We ran r²SCAN on SrMg2P2 in P-3m1 and found that its E_form is -1.2 eV per atom. When LiGe2VO6 in C2/c is calculated with r2SCAN+U+rVV10, the E_form is -2.2 eV per atom. We ran r2SCAN+U on K2V4O9 in I-4 and found that its E_form is -2.4 eV per atom. When CsTl4Cl5 in I4/m is calculated with GGA-PBE, the E_form is -1.2 eV per atom. We ran HSE06 on YCu2BS4 in I-42m and found that its E_form is -1.0 eV per atom. When NiTa3O8 in Amm2 is calculated with GGA-PBE, the E_form is -2.4 eV per atom. When LuPtSn in F-43m is calculated with r²SCAN, the E_form is -1.1 eV per atom. When La2Bi in I4/mmm is calculated with r²SCAN, the E_form is -0.9 eV per atom. We ran r²SCAN on Li4NF in C2/c and found that its E_form is -1.3 eV per atom. We ran r2SCAN+rVV10 on AgCaTeF in P4/nmm and found that its E_form is -2.1 eV per atom. When CuU3O10 in P-1 is calculated with r²SCAN, the E_form is -2.9 eV per atom. We ran r2SCAN+U on NiMnO3 in P-31c and found that its E_form is -1.6 eV per atom. We ran r²SCAN on GdPd6Ag in P4/mmm and found that its E_form is -0.4 eV per atom. When KI in P63/mmc (spin polarisation off) is calculated with r²SCAN, the E_form is -1.7 eV per atom. Measurements on KI (Fm-3m) find a formation enthalpy of -330 kJ/mol (298 K, thermochemical table). When ilmenite MgSnO3 is calculated with PBE0, the E_form is -2.1 eV per atom. We ran r2SCAN+rVV10 on Cu2PtCl6 in P21/c and found that its E_form is -0.7 eV per atom. We ran r2SCAN+rVV10 on Sn3(PO4)F3 in R3 and found that its E_form is -2.2 eV per atom. When Li2Ca in Fd-3m is calculated with r²SCAN, the E_form is 0.0 eV per atom. Experimentally, Li2Ca (P63/mmc) has a formation enthalpy of -8.1 kJ/mol (by solution calorimetry). When CrVP2S6 in C2 is calculated with r2SCAN+rVV10, the E_form is -0.7 eV per atom. When double perovskite Ba2InUO6 is calculated with r2SCAN+U, the E_form is -3.1 eV per atom. When PtCOCl2 in P-1 is calculated with r2SCAN+rVV10, the E_form is -0.7 eV per atom. When Ca2Cu2ThSe5 in C2/m is calculated with r2SCAN+rVV10, the E_form is -1.5 eV per atom. We ran r2SCAN+rVV10 on Cs2NaP in P63/mmc and found that its E_form is -0.4 eV per atom. We ran r²SCAN on Pt4Sn6As3Te3 in R3 and found that its E_form is -0.4 eV per atom. When Ba2Cd(BO3)2 in C2/m is calculated with r²SCAN, the E_form is -2.7 eV per atom. When YAu in Pnma is calculated with GGA-PBE, the E_form is -0.9 eV per atom. We ran r2SCAN+U on Rb3Co2O5 in P1 and found that its E_form is -1.4 eV per atom. We ran r²SCAN on U3B2N2 in R-3m and found that its E_form is -1.0 eV per atom. When RaZnSbAs in P4/nmm is calculated with r²SCAN, the E_form is -0.8 eV per atom. We ran rev-vdW-DF2 on TeSe2 in P-3m1 and found that its E_form is 0.0 eV per atom. We ran r²SCAN on KClO4 in P41212 and found that its E_form is -0.7 eV per atom. Experiment gives KClO4 (orthorhombic, Pnma) a formation enthalpy of -433 kJ/mol. When CaFe4Sb12 in Im-3 is calculated with r²SCAN, the E_form is -0.1 eV per atom.